Computed values

We ran r2SCAN on a neutral nickel-on-iron antisite defect (next to 5 Co, 6 Fe and 1 Ni) in Mn$_2$Fe$_3$Co$_4$Ni$_3$ (Cm, monoclinic) (36-site supercell, all Δμ = 0 relative to the elemental phases) (remark: doubtful: it includes the strain energy of another functional's geometry) and found that its formation enthalpy is -0.60 eV.
When a neutral Mg vacancy (site 3 of 3) in SrMg6In6 (C2/m) (26-atom cell, from the pure elements) is calculated with LDA (remark: doubtful: it includes the strain energy of another functional's geometry), the formation enthalpy is 0.88 eV.
Experiment gives ZrTe2 (P-3m1) a formation enthalpy of -294.1 kJ/mol, or -1.016 eV/atom (powder, 298.15 K, fluorine combustion calorimetry). We ran MS-PBEl on ZrTe$_2$ (R$\bar{3}$m, rhombohedral) (remark: doubtful: it includes the strain energy of another functional's geometry) and found that its heat of formation is -0.91 eV atom⁻¹.
We ran TM on the (010) surface of MoPt5 (Cmmm) (11.8 Å film) (remark: doubtful: it includes the strain energy of another functional's geometry) and found that its surface energy γ is 2.20 J m⁻².
When an antimony substitutional on germanium (site 1 of 4) in Ge$_4$Si$_5$C$_3$ (P3m1, trigonal) (1 in every 12 substituted) is calculated with r2SCAN, the near-Fermi-level density of states (DOS, window half-width ≈ 0.4 eV) is 0.117 states/eV per atom.
When Bi substituting for W in ZnWN2 (P63mc) (1 in 8) is calculated with r2SCAN, the lattice constant a is 2.982 angstrom, the lattice parameter c is 11.47 angstrom, the ⟨d⟩ from the doped site to its 6 NNs is 2.306 angstrom and the ΔV/V (per-atom volumes) is 4.017 %.
When YIrGe (Pnma, orthorhombic) is calculated with PBEsol, the cell volume per atom is 18.3 Å³/atom.
When In$_5$PAsSb$_3$ (Imm2, orthorhombic) is calculated with PET-OMAD-S (machine-learned potential), the bulk modulus B is 46 GPa.
We ran r2SCAN+D3(BJ) on a nanosheet of Ta$_3$WSe$_8$ (Cm, monoclinic) (2-layer slab) and found that its near-Fermi-level density of states (DOS, window half-width ≈ 0.2 eV) is 0.429 states/eV per atom.
When Mg$_{25}$Mn$_2$Se$_{27}$ (Imm2, orthorhombic) (pair in the close arrangement) is calculated with MACE-MPA-0 (machine-learned potential), the pair interaction energy (negative = attractive) is 0.045 eV.
We ran PET-OMat-S (machine-learned potential) on the (0 0 1) face of Rh$_8$Ni (I4/mmm, tetragonal) (5.6 Å thick layer) and found that its surface energy γ is 2.35 J m⁻².
We ran SevenNet-0 (machine-learned potential) on Fe$_4$CoNi$_{15}$ (P4/mmm, tetragonal) and found that its elastic stiffness coefficient c$_{44}$ is 81.38 GPa and its Poisson's ratio (Hill) is 0.354.
When a (100) thin film of CaFe$_2$SiP (ca. 8 Å thick) is calculated with PBEsol, the near-Fermi-level density of states (DOS, window half-width ≈ 0.2 eV) is 0.785 states/eV per atom, the electron spin polarization in an energy window around E$_F$ is -34.52 % and the largest local magnetic moment (spin contribution) is 1.606 μ_B.
We ran HSE06 on a cadmium substitutional on palladium in PtPd$_6$Ag (Fm$\bar{3}$m, cubic) (1 in every 24 substituted) and found that its substitutional energy is -1.44 eV.
When HfTiNi (Pnma, orthorhombic) is calculated with AM05, the calculated bandgap energy is 0.00 eV.
We ran PBEsol on a silicon substitutional on germanium (site 1 of 2) in Sc$_3$UCo$_6$Ge$_2$ (P3m1, trigonal) (x_Si = 16.7%) and found that its near-Fermi-level density of states (DOS, window half-width ≈ 0.4 eV) is 1.110 states/eV per atom.
When Mn$_4$CoAl$_5$ (P4/mmm, tetragonal) is calculated with r2SCAN, the near-Fermi-level density of states (DOS, window half-width ≈ 0.2 eV) is 0.450 states/eV per atom, the electron spin polarization in an energy window around E$_F$ is -35.22 % and the largest local magnetic moment (spin contribution) is 2.869 μ_B.
When a neutral H interstitial in MgZn6O7 (R3m) (42-atom cell, from the pure elements) is calculated with r2SCAN, the formation enthalpy is 1.64 eV.
We ran PBEsol on a tin substitutional on zinc in Mg$_4$Au$_2$Zn (R$\bar{3}$m, rhombohedral) (1 in every 7 substituted) and found that its near-Fermi-level density of states (DOS, window half-width ≈ 0.4 eV) is 0.308 states/eV per atom.
When Sc2Zn2Al (P4/mbm) is calculated with PET-OMAD-S (machine-learned potential), the Hill-averaged shear modulus G$_H$ is 46.28 GPa, the VRH-averaged elastic modulus E is 116.4 GPa, the elastic stiffness coefficient c$_{11}$ is 138.6 GPa, the elastic stiffness coefficient c$_{12}$ is 36.15 GPa, the elastic stiffness coefficient c$_{13}$ is 65.89 GPa and the elastic stiffness coefficient c$_{33}$ is 105.4 GPa.
When In substituting for Cd (next to 3 S and 1 Se) in Cd2Zn3SSe4 (R3m) (1 in 8) is calculated with PBEsol, the substitutional energy is 1.01 eV.
When Hf$_3$ZrCl$_8$ (Cm, monoclinic) is calculated with LDA (remark: doubtful), the electron effective mass is 0.52 m_0.
When the (11-20) surface of RbLiPdF6 (P312) (10.5 Å film) is calculated with PET-MAD-S 1.6 (machine-learned potential), the surface energy γ is 0.92 J m⁻².
We ran r2SCAN on CoPTe (Pca2$_1$, orthorhombic) and found that its electron effective mass is 1.13 m_0.
When the (1 0 0) face of Ni$_2$SnSb (Pmmn, orthorhombic) (11.9 Å thick layer) is calculated with HSE06, the work function is 4.69 eV.
When Sc$_3$CoZn$_2$ (P4/mmm, tetragonal) is calculated with HISS, the near-Fermi-level density of states (DOS, window half-width ≈ 0.2 eV) is 0.380 states/eV per atom, the electron spin polarization in an energy window around E$_F$ is 16.02 % and the largest local magnetic moment (spin contribution) is 1.620 μ_B.
We ran HSE06 on the (1 0 0) face of HfGeO$_4$ (P4/nbm, tetragonal) (10.2 Å thick layer) and found that its calculated lowest direct band-gap energy E$_{dir}$ is 5.483 eV.
We ran LDA on the (1 0 1) face of Pd$_5$Ni (P4/mmm, tetragonal) (10.6 Å thick layer) (remark: doubtful: it includes the strain energy of another functional's geometry) and found that its surface energy γ is 2.22 J m⁻².
We ran r2SCAN+SOC on a molybdenum substitutional on indium in L12 Pt$_3$In (Pm$\bar{3}$m, cubic) (1 in every 8 substituted) and found that its near-Fermi-level density of states (DOS, window half-width ≈ 0.4 eV) is 0.552 states/eV per atom.
When a neutral tin-on-selenium antisite defect (site 2 of 2) in a sheet of Sn$_3$S$_2$Se$_4$ (supercell of 27 atoms) is calculated with HSE06 (remark: doubtful), the ionization potential (IP) is 5.58 eV.
We ran HSE12 on La$_2$ZnCd$_2$Ga$_2$ (Cm, monoclinic) and found that its near-Fermi-level density of states (DOS, window half-width ≈ 0.4 eV) is 0.425 states/eV per atom and its mixing energy relative to La$_2$Zn$_3$Ga$_2$ and La$_2$Cd$_3$Ga$_2$ in the C2/m structure is -5.097 meV per atom.
When the (11$\bar{2}$0) face of MgHfAs$_2$ (R$\bar{3}$m, rhombohedral) (5.7 Å thick layer) is calculated with r2SCAN, the average nearest-neighbor distance ⟨d$_{NN}$⟩ is 2.644 angstrom, the slab thickness between the outermost nuclei is 4.132 angstrom and the shortest interatomic distance is 2.600 angstrom.